Simulation summary

Formula & Space group & Theory & Remark & Result & observed \\
\hline
ordered W0.5Mo0.5Se1.5Te0.5 & Pmc2_1, orthorhombic & PET-MAD-S 1.6+D3(BJ) (machine-learned potential) & - & shear modulus (VRH average) 32.38 GPa; polycrystalline Young's modulus (Hill) 78.13 GPa & - \\
B2 CoAl & Pm-3m, cubic & MEAM (force field) & - & shear modulus (VRH average) 110.8 GPa; polycrystalline Young's modulus (Hill) 270.8 GPa; elastic stiffness constant C11 267.5 GPa; elastic stiffness constant C12 110.1 GPa; elastic stiffness constant C44 139.3 GPa; ν_VRH 0.222 & Young's modulus 294 GPa (B2) \\
Fe3Co2Ni intermetallic & Cmmm, orthorhombic & EAM (force field) & doubtful: it relaxed to a cell whose proportions differ from the given one's by over 8% & shear modulus (VRH average) 59.16 GPa; polycrystalline Young's modulus (Hill) 158.8 GPa & - \\
ordered Sc0.5Al0.5N & Pmn2_1, orthorhombic & GGA-PBE & - & shear modulus (VRH average) 51.87 GPa; polycrystalline Young's modulus (Hill) 137.0 GPa & - \\
TaNb3C2N2 & I4/mmm & PET-OMAD-S (machine-learned potential) & - & shear modulus (VRH average) 156.6 GPa; polycrystalline Young's modulus (Hill) 401.1 GPa; highest zone-center phonon frequency of the computed cell 598.4 cm^-1; ΔH_mix relative to Nb2CN (P4/mmm) and Ta2CN (P4/mmm) 0.783 meV atom⁻¹; ν_VRH 0.280; polycrystalline P-wave velocity 7.201 km/s & - \\
zinc-blende AlAs & F-43m & RPBE+D3 & - & shear modulus (VRH average) 40.31 GPa; polycrystalline Young's modulus (Hill) 101.7 GPa; elastic stiffness constant C11 106.8 GPa; elastic stiffness constant C12 53.35 GPa; elastic stiffness constant C44 53.08 GPa; ν_VRH 0.262 & shear modulus 42.4 GPa, Young's modulus 116 GPa, C11 120.5 GPa (cubic, 298 K), C12 57 GPa, C44 57.2 GPa (zinc blende, 300 K), Poisson's ratio 0.27 \\
indium gallium antimonide (In2GaSb3) & Imm2, orthorhombic & GGA-PBEsol & - & shear modulus (VRH average) 23.18 GPa; polycrystalline Young's modulus (Hill) 59.41 GPa; ν_VRH 0.282; theoretical Vickers hardness (H_v, empirical model) 3.500 GPa; polycrystalline P-wave velocity 3.672 km/s; S-wave velocity of the polycrystalline material 2.025 km/s & - \\
TaWGe2Si2 & C2/m, monoclinic & MACE-MPA-0 (machine-learned potential) & - & shear modulus (VRH average) 133.7 GPa; polycrystalline Young's modulus (Hill) 325.0 GPa & - \\
CaMgGe2Si2 & R3m & PET-OMat-S (machine-learned potential) & - & shear modulus (VRH average) 32.24 GPa; polycrystalline Young's modulus (Hill) 80.95 GPa; elastic stiffness constant C11 112.7 GPa; elastic stiffness constant C12 39.10 GPa; elastic stiffness constant C13 27.62 GPa; elastic stiffness constant C33 88.59 GPa & - \\
palladium nickel silicide (PdNiSi2) & Pmn2_1, orthorhombic & PET-OMat-S (machine-learned potential) & - & shear modulus (VRH average) 55.54 GPa; polycrystalline Young's modulus (Hill) 148.3 GPa; ν_VRH 0.335; polycrystalline P-wave velocity 5.767 km/s; S-wave velocity of the polycrystalline material 2.871 km/s; Debye characteristic temperature from elastic data 401.5 K & - \\
ordered Ta0.5Nb0.5C & C2/m, monoclinic & SevenNet-0 (machine-learned potential) & - & shear modulus (VRH average) 133.4 GPa; polycrystalline Young's modulus (Hill) 349.0 GPa & - \\
ordered In0.4Al0.6As & R3m, rhombohedral & PET-OMAD-S (machine-learned potential) & - & shear modulus (VRH average) 29.64 GPa; polycrystalline Young's modulus (Hill) 76.48 GPa; elastic stiffness constant C11 106.0 GPa; elastic stiffness constant C12 41.27 GPa; elastic stiffness constant C13 33.56 GPa; elastic stiffness constant C33 118.6 GPa & - \\
Hf3Ge2SiN8 & C2/m, monoclinic & SevenNet-l3i5 (machine-learned potential) & - & shear modulus (VRH average) 69.69 GPa; polycrystalline Young's modulus (Hill) 187.5 GPa; highest zone-center phonon frequency of the computed cell 800.4 cm^-1; ν_VRH 0.345; polycrystalline P-wave velocity 5.923 km/s; S-wave velocity of the polycrystalline material 2.879 km/s & - \\
3C-GaP & - & GFN1-xTB (tight binding) & - & shear modulus (VRH average) 34.14 GPa; polycrystalline Young's modulus (Hill) 87.99 GPa; elastic stiffness constant C11 102.2 GPa; elastic stiffness constant C12 52.89 GPa; elastic stiffness constant C44 42.43 GPa; highest zone-center phonon frequency of the computed cell 314.2 cm^-1 & shear modulus 55.3 GPa (isotropic average of measured elastic constants), Young's modulus 139 GPa (polycrystal, 298 K), C11 141.2 GPa (single crystal, 300 K), C12 62.5 GPa (cubic, single crystal), C44 70 GPa \\
PbCdTe2 & R-3m & GGA-PBE & - & shear modulus (VRH average) 17.47 GPa; polycrystalline Young's modulus (Hill) 46.08 GPa; elastic stiffness constant C11 64.79 GPa; elastic stiffness constant C12 31.00 GPa; elastic stiffness constant C13 32.25 GPa; elastic stiffness constant C33 61.69 GPa & - \\
Al4As2S3 & P-6m2 & GGA-PBE & - & shear modulus (VRH average) 11.87 GPa; polycrystalline Young's modulus (Hill) 33.69 GPa; elastic stiffness constant C11 128.2 GPa; elastic stiffness constant C12 55.74 GPa; elastic stiffness constant C13 43.36 GPa; elastic stiffness constant C33 94.62 GPa & - \\
TaRuCoAl intermetallic & P4mm, tetragonal & MACE-MPA-0 (machine-learned potential) & - & shear modulus (VRH average) 96.37 GPa; polycrystalline Young's modulus (Hill) 252.7 GPa; elastic stiffness constant C11 348.1 GPa; elastic stiffness constant C12 175.5 GPa; elastic stiffness constant C13 156.1 GPa; elastic stiffness constant C33 334.0 GPa & - \\
ZrCuInBi intermetallic & P4/nmm, tetragonal & PET-OMat-S (machine-learned potential) & - & shear modulus (VRH average) 27.99 GPa; polycrystalline Young's modulus (Hill) 75.79 GPa; elastic stiffness constant C11 131.7 GPa; elastic stiffness constant C12 66.52 GPa; elastic stiffness constant C13 69.44 GPa; elastic stiffness constant C33 108.2 GPa & - \\
ordered In0.75Ga0.25Te0.5Se0.5 & Cm, monoclinic & LDA & - & shear modulus (VRH average) 14.62 GPa; polycrystalline Young's modulus (Hill) 37.20 GPa; ν_VRH 0.272 & - \\
Bi2Sb2Te5Se & Pm & PET-OMAD-S+D3(BJ) (machine-learned potential) & - & shear modulus (VRH average) 21.33 GPa; polycrystalline Young's modulus (Hill) 55.37 GPa; highest zone-center phonon frequency of the computed cell 163.2 cm^-1; ΔH_mix relative to BiSbTe3 (R3m) and BiSbSe3 (R3m) 5.609 meV atom⁻¹ & - \\
vanadium cobalt silicide (VCoSi) & F-43m, cubic & MACE-MPA-0 (machine-learned potential) & - & shear modulus (VRH average) 73.24 GPa; polycrystalline Young's modulus (Hill) 195.1 GPa; elastic stiffness constant C11 286.5 GPa; elastic stiffness constant C12 146.4 GPa; elastic stiffness constant C44 75.47 GPa; ν_VRH 0.332 & - \\
TiGeN2O & Cc, monoclinic & MACE-MPA-0+D3(BJ) (machine-learned potential) & - & shear modulus (VRH average) 31.29 GPa; polycrystalline Young's modulus (Hill) 73.82 GPa; ν_VRH 0.180; polycrystalline P-wave velocity 4.712 km/s; S-wave velocity of the polycrystalline material 2.944 km/s; Debye characteristic temperature from elastic data 390.4 K & - \\
FeCo2Pt intermetallic & Pmmm, orthorhombic & EAM (force field) & - & shear modulus (VRH average) 47.57 GPa; polycrystalline Young's modulus (Hill) 131.1 GPa; ν_VRH 0.378; polycrystalline P-wave velocity 4.325 km/s; S-wave velocity of the polycrystalline material 1.916 km/s; Debye characteristic temperature from elastic data 282.6 K & - \\
Ge4TeS3 & Pm-3m & GGA-PBEsol & - & shear modulus (VRH average) 49.85 GPa; polycrystalline Young's modulus (Hill) 119.8 GPa; highest zone-center phonon frequency of the computed cell 173.1 cm^-1; ν_VRH 0.201; polycrystalline P-wave velocity 5.109 km/s; S-wave velocity of the polycrystalline material 3.125 km/s & - \\
TiSiO4 & F-43m & GGA-PBEsol & - & shear modulus (VRH average) 25.95 GPa; polycrystalline Young's modulus (Hill) 72.48 GPa; highest zone-center phonon frequency of the computed cell 1137 cm^-1; ν_VRH 0.396; polycrystalline P-wave velocity 8.953 km/s; S-wave velocity of the polycrystalline material 3.710 km/s & - \\
ordered Ge0.5Sn0.5Si2N4 & Pm, monoclinic & MACE-MPA-0 (machine-learned potential) & - & shear modulus (VRH average) 80.66 GPa; polycrystalline Young's modulus (Hill) 208.5 GPa; highest zone-center phonon frequency of the computed cell 976.6 cm^-1; ΔH_mix relative to GeSi5N8 (Pm) and GeSn5N8 (Pm) 53.51 meV atom⁻¹; ν_VRH 0.292; theoretical Vickers hardness (H_v, empirical model) 12.18 GPa & - \\
magnesium indium aluminum oxide (MgInAlO4) & R3m, rhombohedral & SevenNet-l3i5 (machine-learned potential) & - & shear modulus (VRH average) 61.44 GPa; polycrystalline Young's modulus (Hill) 162.3 GPa; elastic stiffness constant C11 228.9 GPa; elastic stiffness constant C12 116.3 GPa; elastic stiffness constant C13 105.0 GPa; elastic stiffness constant C33 248.2 GPa & - \\
CuAu-ordered In0.5Ga0.5P & - & PBE+D3 & - & shear modulus (VRH average) 38.48 GPa; polycrystalline Young's modulus (Hill) 97.35 GPa; ΔH_mix relative to InP (F-43m) and GaP (F-43m) 23.84 meV atom⁻¹; ν_VRH 0.265; polycrystalline P-wave velocity 5.259 km/s; S-wave velocity of the polycrystalline material 2.974 km/s & - \\
ordered In0.5Al0.25Ga0.25P & Cm, monoclinic & GGA-PBE & - & shear modulus (VRH average) 38.91 GPa; polycrystalline Young's modulus (Hill) 98.22 GPa; ΔH_mix relative to InGaP2 (Cm) and InAlP2 (Cm) 0.733 meV atom⁻¹; ν_VRH 0.262; theoretical Vickers hardness (H_v, empirical model) 5.875 GPa; polycrystalline P-wave velocity 5.507 km/s & - \\
ordered SnS1.25Te0.5Se0.25 & Cm, monoclinic & MACE-MPA-0 (machine-learned potential) & - & shear modulus (VRH average) 18.82 GPa; polycrystalline Young's modulus (Hill) 47.21 GPa; highest zone-center phonon frequency of the computed cell 284.1 cm^-1; ΔH_mix relative to Sn4S5Se3 (R3m) and Sn4S5Te3 (R3m) 2.403 meV atom⁻¹; ν_VRH 0.254; polycrystalline P-wave velocity 3.397 km/s & - \\
Zr2CN & P4/mmm & PET-OMAD-S (machine-learned potential) & - & shear modulus (VRH average) 152.6 GPa; polycrystalline Young's modulus (Hill) 375.1 GPa; ΔH_mix relative to ZrN (Fm-3m) and ZrC (Fm-3m) -58.72 meV atom⁻¹ & - \\
ordered Si1.5Sn0.5C & P1, triclinic & PET-OMat-S (machine-learned potential) & - & shear modulus (VRH average) 83.59 GPa; polycrystalline Young's modulus (Hill) 203.7 GPa & - \\